{"formula": "Li2ZrN2", "sg": "P-3m1", "xc": "DFT-PBEsol", "volume per atom [A^3/atom]": 10.0}
{"formula": "PtPdSi2", "sg": "P2_1/m", "xc": "DFT-PBE", "volume per atom [A^3/atom]": 15.2}
{"formula": "B4PN3", "sg": "P-43m", "xc": "DFT-PBE", "volume per atom [A^3/atom]": 7.4}
{"formula": "Ba2LaTaO6", "sg": "C2/m", "xc": "SevenNet-0 (machine-learned potential)", "volume per atom [A^3/atom]": 16.6}
{"formula": "ordered In0.5Ga0.5As0.25Sb0.75", "sg": "Cm", "xc": "DFT-PBEsol", "volume per atom [A^3/atom]": 29.9}
{"formula": "Ga2GeSiO7", "sg": "Cm", "xc": "MACE-MPA-0 (machine-learned potential)", "volume per atom [A^3/atom]": 11.4}
{"formula": "TiNbO4", "sg": "Cmmm", "xc": "MACE-MPA-0 (machine-learned potential)", "volume per atom [A^3/atom]": 11.5}
{"formula": "ordered In0.5Ga0.5AlO3", "sg": "R3", "xc": "PBEsol+D3(BJ)", "volume per atom [A^3/atom]": 9.7}
{"formula": "FeCo5", "sg": "P2/m", "xc": "DFT-PBEsol", "volume per atom [A^3/atom]": 10.6}
{"formula": "Ga2AlPAs2", "sg": "C2", "xc": "DFT (LDA)", "volume per atom [A^3/atom]": 21.4}
{"formula": "LaSbO4", "sg": "Cmc2_1", "xc": "DFT-r2SCAN", "volume per atom [A^3/atom]": 13.6}
{"formula": "CaPd2As2", "sg": "I4/mmm", "xc": "MACE-MPA-0 (machine-learned potential)", "volume per atom [A^3/atom]": 19.4}
{"formula": "RbO", "sg": "Immm", "xc": "DFT-PBE", "volume per atom [A^3/atom]": 23.5}
{"formula": "InAlN2", "sg": "Pna21", "xc": "PET-OMat-S (machine-learned potential)", "volume per atom [A^3/atom]": 13.1}
{"formula": "HfSnO4", "sg": "I41md", "xc": "DFT-r2SCAN", "volume per atom [A^3/atom]": 12.3}
{"formula": "δ-WN", "xc": "DFT-PBE", "volume per atom [A^3/atom]": 10.3, "observed": "volume 10.23 Å³/atom (diffraction)"}
{"formula": "Hf3TiSe8", "sg": "C2/m", "xc": "PET-MAD-S 1.6+D3(BJ) (machine-learned potential)", "volume per atom [A^3/atom]": 24.2}
{"formula": "Nb3Al8", "sg": "C2/m", "xc": "PET-OMat-S (machine-learned potential)", "volume per atom [A^3/atom]": 16.2}
{"formula": "ordered InSb0.5As0.5", "sg": "P-4m2", "xc": "CHGNet 0.3.0 (machine-learned potential)", "volume per atom [A^3/atom]": 32.8}
{"formula": "wurtzite CuCl", "xc": "DFT-PBEsol", "volume per atom [A^3/atom]": 18.7, "observed": "volume 21.25 Å³/atom (diffraction)"}
{"formula": "BaPbMoWO8", "sg": "I-4", "xc": "LDA+U", "volume per atom [A^3/atom]": 14.9}
{"formula": "ZnAl2O4 spinel", "xc": "DFT-PBEsol", "volume per atom [A^3/atom]": 9.5, "observed": "volume 9.44 Å³/atom (diffraction)"}
{"formula": "Ga4AsN3", "sg": "P-43m", "xc": "RPBE", "volume per atom [A^3/atom]": 14.7}
{"formula": "Zn2Hg2S2TeSe", "sg": "Pm", "xc": "DFT-PBE", "volume per atom [A^3/atom]": 26.7}
{"formula": "cubic LaH3", "xc": "DFT-PBE", "volume per atom [A^3/atom]": 10.8}
{"formula": "MgScInC2", "sg": "P-4m2", "xc": "DFT-PBEsol", "volume per atom [A^3/atom]": 15.9}
{"formula": "SnPbZrTiO6", "sg": "Imm2", "xc": "DFT-PBEsol", "volume per atom [A^3/atom]": 13.4}
{"formula": "In5AlN6", "sg": "P31m", "xc": "DFT-PBEsol", "volume per atom [A^3/atom]": 14.5}
{"formula": "CsSnICl2", "sg": "P4/mmm", "xc": "optB88-vdW", "volume per atom [A^3/atom]": 40.2}
{"formula": "Si3CO8", "sg": "C2", "xc": "DFT-PBEsol", "volume per atom [A^3/atom]": 11.7}
{"formula": "BaSi2", "sg": "P6/mmm", "xc": "DFT-PBEsol", "volume per atom [A^3/atom]": 24.2, "observed": "volume 26.87 Å³/atom (diffraction)"}
{"formula": "Bi2InSbTe6", "sg": "Pm", "xc": "PBE+D3(BJ)", "volume per atom [A^3/atom]": 32.3}